BaPdSn2 (space group Cmcm) by PBEsol → atomic volume 26.7 Å^3/atom
Al₂Pt₄MnMo (space group P4mm, No. 99) by PET-OMat-S (machine-learned potential) → arithmetic mean of the Voigt and Reuss shear moduli 60.63 GPa, isotropic Young's modulus in the Voigt–Reuss–Hill (VRH) scheme 164.0 GPa, elastic tensor component C11 227.1 GPa, elastic tensor component C12 169.7 GPa, elastic tensor component C13 146.5 GPa, elastic tensor component C33 287.5 GPa
Sn₃CdSe₂Te₂ (space group R3m, No. 160) by SevenNet-0 (machine-learned potential) → lowest zone-center optical phonon frequency (negative if imaginary) 27.08 1/cm
Zn₉Mn₃Y (space group C2/m, No. 12) by PBEsol+DMFT (remark: not the ground state) → largest paramagnetic-state d-shell local moment at long times 2.701 Bohr magnetons, largest equal-time local magnetic moment of any d shell 3.042 Bohr magnetons
Mo₄RuNb (space group Cmmm, No. 65) by PBEsol → lowest zone-center optical phonon frequency (negative if imaginary) 120.0 1/cm
LiIrSn2O6 (space group R3) by AM05 (remark: doubtful: the gap is so narrow that the bands may be crossed or inverted) → calculated Eg (direct) 0.283 eV
SnSi₅ (space group C222, No. 21) by GFN1-xTB (tight binding) → incompressibility 80 GPa
rhombohedral graphite (C) (space group R3̄m, No. 166), -0.75% uniaxial strain along [11-20] by r2SCAN+rVV10 → strain energy 1.728 meV/atom, uniaxial normal stress (compression negative) -8.184 GPa
HF (space group Fm-3m), at 1.5 GPa by r2SCAN+rVV10 → atomic volume 5.0 Å^3/atom
MnCdS2 (space group P-4m2) by PBEsol+SOC (remark: not the ground state) → largest local magnetic moment (spin contribution) 4.323 Bohr magnetons, largest single-atom μ_orb (magnitude) 0.004 Bohr magnetons
CuEuSF (space group P4/nmm, No. 129) by PBEsol → atomic volume 15.6 Å^3/atom; vs experiment: volume 16.85 Å³/atom (diffraction)
Cd₆S₂SeTe₃ (space group Cm, No. 8), +2% biaxial strain in the (001) plane, other dimensions held by r2SCAN → calculated electronic band gap 0.77 eV